Computed values

Compound & Symmetry & Case & experiment & Theory & Remark & Result \\
\hline
antifluorite Na2Se & - & r2SCAN+rVV10 optimized structure & - & QSGW with the vertex & - & computed lowest direct bandgap 4.56 eV \\
P2Se6Sn2 & P21/c, No. 14 & r2SCAN+rVV10 optimized structure & band gap 1.73 eV (single crystal) & QSGW & - & computed lowest direct bandgap 2.38 eV \\
ClNa3O4W & P4/nmm, No. 129 & - & - & revTPSS & - & computed E_gap 4.9 eV \\
benitoite-type BaO9Si3Ti & - & - & - & HSE06 & - & G (polycrystalline average) 62.4 GPa; Young's modulus (isotropic average) 159 GPa; orientation-averaged Poisson's ratio 0.277; C11 195 GPa; C12 66.9 GPa; C13 82.2 GPa \\
chalcopyrite GeP2Zn & I-42d, No. 122 & - & volume 20.05 Å³/atom (diffraction) & r2SCAN0 & - & atomic volume 20 Å³/atom \\
Cl2NbS2 & C2/m, No. 12 & - & volume 21.90 Å³/atom (diffraction) & r2SCAN & - & atomic volume 23 Å³/atom \\
Ag5IO6 & R-3c, No. 167 & - & band gap 1.4 eV (optical) & PBE0 & - & computed E_gap 1.8 eV \\
NiSbY & F-43m, No. 216 & - & a = 6.312 Å (diffraction) & optB86b-vdW & - & cell parameter a 6.312 Å \\
CoTiO3 & R-3 & on the r2SCAN+U structure & - & G0W0@r2SCAN & - & computed lowest direct bandgap 2.52 eV \\
trirutile CoO6Sb2 & - & - & volume 11.14 Å³/atom (diffraction) & optB88-vdW & - & atomic volume 12 Å³/atom \\
wurtzite MgTe & - & - & band gap 3.49 eV (β, wurtzite, direct) & vdW-DF-cx & - & computed E_gap 2.4 eV \\
GaNb4S8 & F-43m, No. 216 & - & volume 19.15 Å³/atom (50 K, diffraction) & r2SCAN+D4 & - & atomic volume 19 Å³/atom \\
LaNi & Cmcm, No. 63 & - & a = 3.907, b = 10.81, c = 4.396 Å (on the paper's own axes) & rVV10 & - & cell parameter a 3.890 Å; unit-cell parameter b 10.894 Å; lattice parameter c 4.431 Å \\
AsGd & Fm-3m, No. 225 & - & - & HSE06 & in its own antiferromagnetic order & net magnetization 0.0 Bohr magnetons per atom \\
bcc Cs & - & - & volume 111.66 Å³/atom (78 K, diffraction) & RPBE & - & atomic volume 132 Å³/atom \\
MnO3Si clinopyroxene & - & - & - & r2SCAN+D4 & - & computed lowest direct bandgap 2.70 eV \\
Na2ZnGe2Se6 & I4/mcm & - & Na2ZnGe2Se6 (tetragonal): band gap 2.36 eV & HSE06 & - & computed E_gap 2.4 eV \\
baghdadite (Ca3O9Si2Zr) & - & - & - & r2SCAN0 & - & computed E_gap 7.5 eV \\
CeIn3 & Pm-3m & - & - & revTPSS & in its own antiferromagnetic order & net magnetization 0.0 Bohr magnetons per atom \\
TlPbI3 & Cmcm & on the r2SCAN+rVV10 structure & band gap 2.17 eV (single crystal, UV-vis-IR absorption spectroscopy) & mTASK & - & computed E_gap 3.7 eV \\
C15 CaAl2 & Fd-3m & - & formation enthalpy -100 kJ/mol & LDA & - & formation energy -0.4 eV per atom \\
ZnCr2O4 & Fd-3m & - & - & HSEsol & - & computed E_gap 4.5 eV \\
wolframite-type MnMoO4 & P2/c, No. 13 & - & MnMoO4 (C2/m): volume 14.23 Å³/atom (diffraction) & revPBE & - & atomic volume 12 Å³/atom \\
GaGd4S9Sb & Aea2, No. 41 & - & - & rVV10 & - & spin contribution to the Gd magnetic moment 6.88 Bohr magnetons \\